DFT results

Compound	Symmetry	experiment	Theory	Remark	Magnetic moment [μB per atom]
PrRu2Si2	No. 139	saturation moment per atom = 0.54 μB (single crystal, magnetization)	DFT-r2SCAN	4f moments left out	0.00